## ZrGeN2 (space group P4/mmm)
PBEsol results
density of states within about 0.2 eV of the Fermi energy: 0.389 states/eV per atom
average Fermi velocity: 6.979 10⁵ m/s
polycrystalline shear modulus in the Voigt-Reuss-Hill approximation: 81.74 GPa
aggregate Young's modulus Y (VRH): 215.2 GPa
C11: 340.1 GPa
C12: 140.8 GPa

## Hf4NbN5 (space group I4/mmm)
vdW-DF results
density of states within about 0.2 eV of the Fermi energy: 0.311 states/eV per atom

## PdSn4 (space group Ccce)
TPSS results
density of states within about 0.2 eV of the Fermi energy: 0.379 states/eV per atom

## Co-Cu compound CoCu3 (space group Cmmm)
PBE results
density of states within about 0.2 eV of the Fermi energy: 0.683 states/eV per atom
spin polarization near the Fermi level: -48.57 %
maximum local spin moment: 1.380 μB

## CuC2N2S2 (space group P-1)
LDA results
density of states within about 0.2 eV of the Fermi energy: 0.225 states/eV per atom

## Sn-In compound Sn3In (space group Pm-3m)
PBEsol results
density of states within about 0.2 eV of the Fermi energy: 0.547 states/eV per atom
average Fermi velocity: 9.318 10⁵ m/s

## 1T-TiSe2 (space group P-3m1), +1.5% biaxial strain in the (0001) plane, other dimensions held
r2SCAN results
density of states within about 0.2 eV of the Fermi energy: 0.216 states/eV per atom
average Fermi velocity: 3.544 10⁵ m/s

## AuSn2Sb2 (gold tin antimonide) (space group Aea2), -1% (001) biaxial strain
PBE results
remark: doubtful
density of states within about 0.2 eV of the Fermi energy: 0.469 states/eV per atom

## LiFeBiNbO6 (space group Pm), fixed LiScBiNbO6 cell
PBEsol results
density of states within about 0.2 eV of the Fermi energy: 0.154 states/eV per atom
spin polarization near the Fermi level: -44.67 %
maximum local spin moment: 3.845 μB

## AuMnSb (space group F-43m)
r2SCAN results
remark: not the ground state
density of states within about 0.2 eV of the Fermi energy: 0.257 states/eV per atom
average Fermi velocity: 5.425 10⁵ m/s
spin polarization near the Fermi level: -15.25 %
maximum local spin moment: 4.381 μB
measured: ordered moment = 4.2 μB (for Mn)

## CoIrSi2 (cobalt iridium silicide) (space group P4/mmm)
RPBE results
density of states within about 0.2 eV of the Fermi energy: 0.694 states/eV per atom
average Fermi velocity: 3.494 10⁵ m/s

## Ni-Pt compound NiPt (space group Pm-3m)
PW91 results
density of states within about 0.2 eV of the Fermi energy: 1.716 states/eV per atom
average Fermi velocity: 3.162 10⁵ m/s